First-principles data

In experiments on MnFe2O4 (Fd-3m), the bulk modulus is 185 GPa (spinel). Calculations on jacobsite (manganese ferrite) with r²SCAN+U, Reuss's bound at 300 K yield a Reuss-averaged bulk modulus at 300 K from r2SCAN with a Hubbard U correction of 166.5 GPa. Calculations on CuGd3O6 in #2 with r²SCAN+U, Reuss's bound at 300 K yield a Reuss-averaged bulk modulus at 300 K from r2SCAN with a Hubbard U correction of 132.5 GPa. With r²SCAN+U, Reuss's bound at 300 K, we obtain for V2CoMg2O8 in #64 a Reuss-averaged bulk modulus at 300 K from r2SCAN with a Hubbard U correction of 119.1 GPa. As measured, NiFe2O4 (Fd-3m) has a bulk modulus of 198.2 GPa (single crystal, from measured single-crystal elastic constants). With r²SCAN+U, Reuss's bound at 300 K, we obtain for inverse spinel nickel ferrite in #74 a Reuss-averaged bulk modulus at 300 K from r2SCAN with a Hubbard U correction of 191.3 GPa. With r²SCAN+U, Reuss's bound at 300 K, we obtain for VTi2O4 in #12 a Reuss-averaged bulk modulus at 300 K from r2SCAN with a Hubbard U correction of 136.5 GPa. With r²SCAN+U, Reuss's bound at 300 K, we obtain for NaO3 (sodium ozonide) in #44 a Reuss-averaged bulk modulus at 300 K from r2SCAN with a Hubbard U correction of 21.5 GPa. With r²SCAN+U, Reuss's bound at 300 K, we obtain for Mn7SiO12 in I41/acd a Reuss-averaged bulk modulus at 300 K from r2SCAN with a Hubbard U correction of 174.0 GPa. With r²SCAN+U, Reuss's bound at 300 K, we obtain for double perovskite TiNiLa2O6 a Reuss-averaged bulk modulus at 300 K from r2SCAN with a Hubbard U correction of 160.2 GPa. With r²SCAN+U, Reuss's bound at 300 K, we obtain for Ni2IO6 in #58 a Reuss-averaged bulk modulus at 300 K from r2SCAN with a Hubbard U correction of 101.2 GPa. With r²SCAN+U, Reuss's bound at 300 K, we obtain for NiCdF6 in #148 a Reuss-averaged bulk modulus at 300 K from r2SCAN with a Hubbard U correction of 30.3 GPa. Experimentally, CuCr2O4 (I41/amd) has a bulk modulus of 152 GPa (powder, 300 K, diamond-cell X-ray diffraction in helium). Calculations on tetragonal copper chromite in #141 with r²SCAN+U, Reuss's bound at 300 K yield a Reuss-averaged bulk modulus at 300 K from r2SCAN with a Hubbard U correction of 174.1 GPa. With r²SCAN+U, Reuss's bound at 300 K, we obtain for double perovskite MnNiTb2O6 a Reuss-averaged bulk modulus at 300 K from r2SCAN with a Hubbard U correction of 187.5 GPa.